When Ba3SSe2 (P-3m1) is calculated with HSE, the calculated direct band gap is 3.089 eV and the hole eff. mass (directional harmonic avg.) is 0.532 m0.
We ran mBEEF on alpha-germanium telluride (R3m, No. 160) ((10-10) plane strained biaxially by -1.6%) and found that its calculated direct band gap is 0.408 eV.
When ordered Sr0.5Ca0.5O (R-3m, No. 166) ((11-20) plane strained biaxially by -4.5%) is calculated with r²SCAN, the calculated direct band gap is 3.867 eV.
We ran r2SCAN+rVV10 on Ba3Sc4O9 (R-3, No. 148) (+4.5% biaxial strain in (11-20), no Poisson relaxation) and found that its calculated direct band gap is 3.873 eV.
We ran GGA-PBEsol on ScIn2AlN4 (R-3m) and found that its calculated direct band gap is 1.764 eV.
We ran TASK on AlNbO4 (I41md) and found that its calculated direct band gap is 3.199 eV.
When cubic rubidium tantalate is calculated with LDA (VWN), the calculated direct band gap is 2.435 eV.
When ZnTeO4 (P2/c) (+2.4% biaxial strain in the (010) plane) is calculated with optB88-vdW, the calculated direct band gap is 1.080 eV.
When ordered Na1.5Li0.5O (P-4m2, No. 115) is calculated with HSE, the calculated direct band gap is 3.959 eV.
We ran HSEsol on AgCuMgSiTe4 (I-4, No. 82) and found that its calculated direct band gap is 1.547 eV and its hole eff. mass (directional harmonic avg.) is 0.284 m0.
When AlBP2 (Pmn21) is calculated with evGW@r2SCAN, the calculated direct band gap is 1.609 eV.
When BiAlSb2S6 (R3m, No. 160) is calculated with HSE06+D3(BJ), the calculated direct band gap is 1.014 eV.
When CaSF (C2/m) (on the lattice of BaSF) is calculated with WC, the calculated direct band gap is 1.567 eV.
When ordered In0.4Al0.6P0.2As0.8 (I-4m2, No. 119) is calculated with r2SCAN+D3(BJ)-ATM, the calculated direct band gap is 1.467 eV.
When YLuPAsO8 (I-4m2, No. 119) (lattice fixed to that of YLuVAsO8) is calculated with DD-RSH-CAM, the calculated direct band gap is 8.243 eV.
We ran HSE on BeCd2Te3 (P3m1, No. 156) ((0001) plane strained biaxially by -1.2%) and found that its calculated direct band gap is 1.849 eV.
We ran HSE on CdSiN2 (I-42d, No. 122) ((001) plane strained biaxially by -0.75%) and found that its calculated direct band gap is 3.671 eV.
When FrCsPb2F6 (Fm-3m, No. 225) is calculated with B3LYP, the calculated direct band gap is 4.521 eV.
We ran GW (G0W0@PBE) on YAlN2 (P3m1, No. 156) and found that its calculated direct band gap is 3.411 eV.
We ran HSE on ordered SrSe0.25Te0.75 (Cmmm, No. 65) and found that its calculated direct band gap is 2.506 eV.
We ran HSE on double perovskite Ba2YSbO6 (Fm-3m) and found that its calculated direct band gap is 5.676 eV.
When YCd2SbO6 (R3) (on the lattice of YCd2BiO6) is calculated with MGGAC, the calculated direct band gap is 2.547 eV.
In experiments on GaS (3-layer polytype, R-3m), the band gap is 2.55 eV (film, room-temperature photoluminescence). We ran TASK on gallium(II) sulfide (R-3m, No. 166) (+2.25% [1-100]/[0001] shear strain) and found that its calculated direct band gap is 2.957 eV.
We ran HSE on Na2CdSnTe4 (I-4, No. 82) (lattice fixed to that of Na2ZnSnTe4) and found that its calculated direct band gap is 2.024 eV.
In experiments on unstrained SnS2 (P-3m1), the smallest direct gap is 2.88 eV (optical measurement). We ran HSE06+D3(BJ) on 4H-tin disulfide (P63mc, No. 186) ((0001) plane strained biaxially by +4.5%) and found that its calculated direct band gap is 1.756 eV.
When TiHfSSe3 (P3m1) is calculated with HSE, the calculated direct band gap is 0.756 eV.
In the lab, Sc2S3 (Fddd) at ambient pressure shows a band gap of 2.78 eV. We ran DD-RSH-CAM on scandium(III) sulfide (R-3, No. 148) (at 2 gigapascals) and found that its calculated direct band gap is 3.193 eV.
Measurements on unstrained ZnS (4H, P63mc) find a band gap of 3.85 eV. We ran DD-r2SCANH on 4H-zinc sulfide (ε_[0001] = -0.5%, uniaxial) (remark: doubtful: the result may owe much to the strain of another method's geometry) and found that its calculated direct band gap is 3.768 eV.
When GeS2 (Fdd2) (+1.6% uniaxial strain along [010]) is calculated with HSE, the calculated direct band gap is 3.639 eV, the energy difference ΔE with respect to the unstrained lattice is 1.228 meV per atom and the uniaxial stress (tension positive) is 0.847 GPa.
When SrCdAsI (R-3m, No. 166) ((0001) plane strained biaxially by +2%) is calculated with CAM-B3LYP (remark: doubtful: the k-mesh, or the interpolation on it, may be too coarse), the calculated direct band gap is 4.071 eV.
When ordered Sn0.75Ge0.25S0.5Se1.5 (P3m1, No. 156) (ε_[1-100] = -1.2%, uniaxial) is calculated with HSE06+D3(BJ), the calculated direct band gap is 1.085 eV.
We ran GGA-PBEsol on half-Heusler niobium iron antimonide and found that its calculated direct band gap is 1.232 eV.